First-principles data

crystal & symmetry & expt. & functional & remark & computed band gap [eV] \\
\hline
C11H14N3O5P & P-1 & - & hybrid DFT (HSE06) & - & 5.14 \\
Ca3CuON2 & P4/mmm & - & hybrid DFT (HSE06) & - & 0.00 \\
Na2AgPuBr8 & P2/m & - & hybrid DFT (HSE06) & - & 0.72 \\
NdTbH2I4 & P-6m2 & - & hybrid DFT (HSE06) & 4f levels left out & 3.56 \\
C8H4F3N & P21/c & - & r2SCAN+rVV10 & - & 3.99 \\
CsMg2Hg2As3 & P-4m2 & - & hybrid DFT (HSE06) & - & 0.89 \\
La2Ru2Si2B & C2/m & - & DFT (r2SCAN) & - & 0.00 \\
CaFeTi2N4 & Cmcm & - & hybrid DFT (HSE06) & - & 0.00 \\
MnNi5 & Amm2 & - & DFT (r2SCAN) & - & 0.00 \\
ScAlCr2S6 & R3 & - & hybrid DFT (HSE06) & - & 1.56 \\
Ag2CrO2(PO4) & C2/m & - & hybrid DFT (HSE06) & - & 1.76 \\
ReO2Cl3 & Pnnm & - & hybrid DFT (HSE06) & - & 3.11 \\
C16H22CdN4O8 & P-1 & - & hybrid DFT (HSE06) & - & 3.19 \\
CaMnSi2O6 & C2/c & - & hybrid DFT (HSE06) & - & 4.63 \\
YTaIr & Imma & - & DFT (r2SCAN) & - & 0.00 \\
Ca5As4P4 & C2/m & - & hybrid DFT (HSE06) & - & 1.68 \\
KMg3(CO3)4 & R32 & - & hybrid DFT (HSE06) & - & 0.05 \\
Ba6Rh2PdAu & R3 & - & DFT (r2SCAN) & - & 0.00 \\
Rb2ZnGeCl6 & R-3 & - & r2SCAN+rVV10 & - & 2.10 \\
Ba6AuIn2N & P21/c & - & DFT (r2SCAN) & - & 0.00 \\
Hg2SbP & R3m & - & hybrid DFT (HSE06) & - & 0.00 \\
C6H2Cl3NO2 & P-1 & - & hybrid DFT (HSE06) & - & 3.48 \\
pyrite-type magnesium peroxide & - & MgO2 (Pa-3): optical gap = 4.41 eV (nanostructure, UV-Vis absorption) & hybrid DFT (HSE06) & - & 6.35 \\
Ag2Ga2GeO6 & C2/m & - & DFT (r2SCAN) & - & 1.43 \\